First-principles data

With DFT (PBE), we obtain for cubic Mn₃Ga (space group Fm3̄m) (uniaxially strained by +3% along [110]) a magnetic moment of 0.0 μB/atom. As measured, Mn3Ga (cubic D0_3, Fm-3m) has a saturation moment per atom of 0.133 μB (film, 300 K, on V-buffered MgO, possible atomic disorder). Calculations on KMnF5 (space group Cmce) with PBE+U yield a cell length a of 11.41 Å, a length of lattice vector b of 9.016 Å and a lattice constant c of 9.169 Å. With HSE06@PBE, we obtain for a two-dimensional crystal of BiSbTe₃ (remark: doubtful) an ionization potential (IP) of 5.3 eV. With DFT (PBE), we obtain for Y₄Ni₉Ga₅ (space group R3̄m) a volume per atom of 15 Å^3/atom. With LAK, we obtain for PbBi (space group P4/mmm) a volume per atom of 35 Å^3/atom. With DFT-LDA, we obtain for zinc tin nitride (space group P2₁/c) a transverse sound velocity v_t of the polycrystalline aggregate of 2.961 km/s and a Debye temperature Θ_D from the average sound velocity of 413.2 K. Calculations on KBiTi₂O₆ (space group Amm2) with DFT-LDA yield a calculated minimum direct band gap of 2.879 eV. As measured, K0.5Bi0.5TiO3 (alloy, P4mm) has an optical gap of 3.01 eV (ceramic, direct, (αhν)^2 plot, UV-visible Tauc plot). Calculations on Mn₂AsP₂ (space group P6₃/mmc) ((112̄0) plane strained biaxially by +1.5%) with optB88-vdW yield an electronic density of states near the Fermi level (within about 0.2 eV) of 0.724 states/eV per atom. Calculations on InGaSSe (space group P6̄m2) with r²SCAN+D4 yield a formation energy from the elements of -0.7 eV atom⁻¹. With DFT-LDA, we obtain for LaIrPb₃ (space group I4mm) a volume per atom of 26 Å^3/atom. Calculations on Rb3TaNb2O9 (space group Cm) with DFT (PBEsol) yield a volume per atom of 13 Å^3/atom. Calculations on Nb₂MnB₂ (space group P4/mbm) with DFT (PBEsol) yield a volume per atom of 11 Å^3/atom. Calculations on MgCd2ZnSe4 (space group I-4) with DFT (PBE) yield a formation energy from the elements of -0.8 eV atom⁻¹. With DFT-LDA, we obtain for NbReS₃Se (space group P3m1) (remark: doubtful: it includes the strain energy of another functional's geometry) a formation energy from the elements of -0.8 eV atom⁻¹. With vdW-DF-cx, we obtain for AuAgHg₂ (space group Pmm2) ((001) plane strained biaxially by -0.75%) an electronic DOS g(E_F) of 0.333 states/eV per atom. Calculations on BiSbSe₃ (space group Cm) with PBE+D3(BJ) yield a formation energy from the elements of -0.3 eV atom⁻¹. With DFT-LDA, we obtain for GaBPAs (space group R3m) a volume per atom of 16 Å^3/atom. With GW (G0W0 from PBE), we obtain for rocksalt potassium fluoride (P = 12 GPa) a calculated band gap of 10.9 eV. Measurements on KF (rocksalt, Fm-3m) at ambient pressure find a band gap of 10.7 eV. Calculations on HgMnTe₂ (space group P3̄m1) with WC yield a magnetic moment of 0.6 μB/atom. With PBE+D3(BJ), we obtain for WMoS₃Te (space group P3m1) ((0001) plane strained biaxially by +2%) a calculated band gap of 0.2 eV. Calculations on Hg₂AsI (space group R3m) ((0001) plane strained biaxially by -1.6%) with DFT (PBE) yield an electronic density of states near the Fermi level (within about 0.2 eV) of 0.092 states/eV per atom, a strain energy E_s of 4.446 meV per atom and an average in-plane normal stress (+ tensile, − compressive) of -1.236 GPa. With r²SCANh, we obtain for CdF2 (space group P42/mnm) a calculated minimum direct band gap of 4.560 eV. Experiment gives CdF2 (Fm-3m) a smallest direct gap of 8.7 eV. With DFT (PBEsol), we obtain for ordered Ge₀.₂₅Si₀.₇₅ (space group P3m1) a calculated minimum direct band gap of 0.625 eV. With DFT (PBEsol), we obtain for ordered Sn₀.₅Si₀.₅C (space group P4̄m2) ((100) plane strained biaxially by -1%) a calculated minimum direct band gap of 1.958 eV. With MACE-MPA-0 (machine-learned potential), we obtain for CoIrSi₄ (space group P4/mmm) a formation energy from the elements of -0.5 eV atom⁻¹. Calculations on MgCu₂Se₂ (space group P4̄m2) with DFT (PBEsol) (remark: doubtful) yield an elastic tensor component C44 of 22.90 GPa, a ν_H of 0.357, a polycrystalline P-wave velocity of 4.277 km/s, a transverse sound velocity v_t of the polycrystalline aggregate of 2.019 km/s and a Debye temperature Θ_D from the average sound velocity of 252.8 K. Calculations on a two-dimensional crystal of ordered In₀.₅Ga₀.₅S with DFT-LDA (remark: doubtful) yield a reciprocal of the direction-averaged inverse hole effective mass of 4.140 m_e. Calculations on CuV₃O₇ (space group R3̄) with r2SCAN meta-GGA yield a maximum local spin moment of 0.860 μ_B. With AM05, we obtain for TaNbO4 (space group Cmmm) (at 12 GPa) a volume per atom of 11 Å^3/atom. Calculations on ScLu₂AlO₆ (space group R3) with SevenNet-l3i5 (machine-learned potential) yield an elastic tensor component C44 of 79.95 GPa, a ν_H of 0.306, a polycrystalline P-wave velocity of 6.111 km/s, a transverse sound velocity v_t of the polycrystalline aggregate of 3.230 km/s and a Debye temperature Θ_D from the average sound velocity of 471.4 K. With MACE-MPA-0 (machine-learned potential), we obtain for Ba₂TiTaO₆ (space group P4/mmm) ((001) plane strained biaxially by +2%) a strain energy E_s of 10.20 meV per atom and an average in-plane normal stress (+ tensile, − compressive) of 5.730 GPa. With HSE06 hybrid DFT, we obtain for cubic perovskite strontium ferrate(IV) (ferromagnetic order) a magnetic moment of 0.8 μB/atom. Experimentally, SrFeO3 (Pm-3m) has a saturation moment per atom of 0.7 μB (in a saturating field, 4 K, pulsed-field magnetization along [111]).